Task: estimate the HSE result for CsRb2RhO4 (space group I-4m2, #119) (-3% uniaxial strain along [001], other dimensions held).
Answer: largest atomic spin magnetic moment 0.919 Bohr magnetons, strain energy E_s 2.559 meV per atom and uniaxial normal stress (compression negative) -1.134 GPa

Task: estimate the HISS result for SrOsF6 (space group R-3, #148) (on the lattice of BaOsF6).
Answer: largest atomic spin magnetic moment 1.279 Bohr magnetons

In the lab, PVO4 (Cmcm) shows an ordered moment of 0.8 μB (for V, at 2 K, by neutron diffraction, on a powder).
Q: What does SCAN give for CrVO4-type PVO4 (spins parallel)?
A: The largest atomic spin magnetic moment is 1.861 Bohr magnetons.

Task: estimate the r2SCAN+SOC result for Na2US3 (space group C2/m).
Answer: largest atomic spin magnetic moment 1.939 Bohr magnetons and maximum on-site orbital magnetic moment (absolute value) 1.166 Bohr magnetons

Experiment gives NaCrS2 (O3-type layered, rhombohedral, R-3m) an ordered moment of 3 μB (for Cr, quoted experimental value).
Task: estimate the GGA-PBEsol result for NaCrS2 (space group P-3m1, #164).
Answer: largest atomic spin magnetic moment 2.877 Bohr magnetons, E_MAE (easy axis > 0) -0.002 meV per atom, K_u -0.015 MJ/m³ and m_L (most magnetic element) -0.020 Bohr magnetons

Task: estimate the r2SCAN+SOC result for Sr2FeTaO6 (space group P4/mmm, #123) (remark: doubtful: the k-mesh, or the interpolation on it, may be too coarse).
Answer: largest atomic spin magnetic moment 3.993 Bohr magnetons

In experiments on unstrained MgMnO3 (R-3), the ordered moment is 2.527 μB (for Mn, 3 K, powder neutron diffraction).
Task: estimate the HSE result for MgMnO3 (space group Cmcm, #63) (on the lattice of MgVO3).
Answer: largest atomic spin magnetic moment 2.735 Bohr magnetons

In the lab, Ba3NiNb2O9 (P-3m1) shows an ordered moment of 1.81 μB (for Ni, 2 K, neutron powder diffraction).
Task: estimate the HSE result for 1:2 ordered perovskite Ba3NiNb2O9.
Answer: largest atomic spin magnetic moment 1.745 Bohr magnetons

Task: estimate the r²SCAN result for NaFeClBr3 (space group P1, #1) (on the lattice of AgFeClBr3).
Answer: largest atomic spin magnetic moment 3.816 Bohr magnetons

Task: estimate the PBEsol+SOC result for Mo2Ta2S5Te3 (space group P3m1).
Answer: largest atomic spin magnetic moment 0.023 Bohr magnetons

Q: What does r²SCAN give for VWMoSe6 (space group P3m1, #156)?
A: The largest atomic spin magnetic moment is 1.086 Bohr magnetons.

Task: estimate the GGA-PBEsol result for PbMn2Cl6 (space group P-31m, #162) (+1% uniaxial strain along [0001]).
Answer: largest atomic spin magnetic moment 4.399 Bohr magnetons, E_MAE (easy axis > 0) -0.043 meV per atom, K_u -0.275 MJ/m³, m_L (most magnetic element) 0.005 Bohr magnetons, strain energy E_s 0.150 meV per atom and uniaxial normal stress (compression negative) 0.263 GPa

Task: estimate the r2SCAN+rVV10 result for YCr2AlO6 (space group R3, #146).
Answer: largest atomic spin magnetic moment 2.572 Bohr magnetons

Task: estimate the LAK result for cubic perovskite BaVO3 (+3% uniaxial strain along [111]) (remark: doubtful).
Answer: largest atomic spin magnetic moment 1.074 Bohr magnetons

Task: estimate the HSEsol result for VBAsO (space group P4/nmm, #129).
Answer: largest atomic spin magnetic moment 2.328 Bohr magnetons

Task: estimate the AM05 result for Co2PdCu2 (space group C2/m, #12) (spins parallel).
Answer: largest atomic spin magnetic moment 1.625 Bohr magnetons

Q: What does GGA-PBEsol give for Mn3MoO6 (space group R-3)?
A: The largest atomic spin magnetic moment is 3.730 Bohr magnetons.

Task: estimate the r²SCAN result for MnSe (space group P-3m1, #164).
Answer: largest atomic spin magnetic moment 4.186 Bohr magnetons

Q: What does HSE12s give for Mn7CuN2 (space group P4/mmm, #123)?
A: The largest atomic spin magnetic moment is 4.177 Bohr magnetons.

Q: What does optPBE-vdW give for MnZn2WO6 (space group P1, #1) (spins up-up-down)?
A: The largest atomic spin magnetic moment is 4.251 Bohr magnetons and the energy relative to the ferromagnetically initialized state is -23.19 meV per Mn atom.

Q: What does r²SCAN give for AgVI4 (space group C2)?
A: The largest atomic spin magnetic moment is 1.928 Bohr magnetons.

Experimentally, unstrained NiMoO4 (C2/m) has an ordered moment of 1.62 μB (for Ni, 1.5 K, neutron powder diffraction).
Task: estimate the GGA-PBEsol result for α-NiMoO4 (+1.6% biaxial strain in the (100) plane).
Answer: largest atomic spin magnetic moment 1.522 Bohr magnetons, strain energy E_s 4.186 meV per atom and mean biaxial stress (tension positive) 3.486 GPa

Task: estimate the HSE result for cubic perovskite SrVO3 (+6.75% shear strain between [110] and [001]).
Answer: largest atomic spin magnetic moment 0.847 Bohr magnetons

Q: What does HSE give for MoO2 (space group Pa-3, #205) (+3.6% shear strain between [001] and [110])?
A: The largest atomic spin magnetic moment is 2.057 Bohr magnetons.

Task: estimate the rVV10 result for CrBrI2 (space group Ama2) (remark: not the ground state).
Answer: largest atomic spin magnetic moment 2.939 Bohr magnetons

Measurements on Cu4O3 (I41/amd) find an ordered moment of 0.46 μB (for Cu, on Cu²⁺, the only magnetic site, by neutron diffraction, on a natural single crystal).
Q: What does HISS give for Cu4O3 (space group I4_1/amd, #141) (-0.8% biaxial strain in the (110) plane)?
A: The largest atomic spin magnetic moment is 0.754 Bohr magnetons.

Q: What does HSE give for Sr2CoN2O8 (space group C2/m)?
A: The largest atomic spin magnetic moment is 2.702 Bohr magnetons.

Q: What does r2SCAN+rVV10 give for Ta2WVSe8 (space group P3m1, #156)?
A: The largest atomic spin magnetic moment is 1.163 Bohr magnetons.

Q: What does DFT-LDA give for Sc4CoCu3 (space group P4/mmm, #123) (-3.6% biaxial strain in the (001) plane, other dimensions held) (remark: doubtful)?
A: The largest atomic spin magnetic moment is 0.000 Bohr magnetons and the strain energy E_s is 33.71 meV per atom.

Task: estimate the HSE result for NiRhF6 (space group R-3, #148).
Answer: largest atomic spin magnetic moment 1.789 Bohr magnetons

Task: estimate the HSE result for Fe3As2O8 (space group P-1, #2) (+2% biaxial strain in the (001) plane, other dimensions held).
Answer: largest atomic spin magnetic moment 3.554 Bohr magnetons and mean biaxial stress (tension positive) 3.861 GPa

Task: estimate the r²SCAN result for Cs2LiCrH6 (space group P-3m1, #164) (spins alternating (10-10) planes).
Answer: largest atomic spin magnetic moment 3.013 Bohr magnetons and total energy with respect to the ferromagnetically initialized calculation 0.02 meV per Cr atom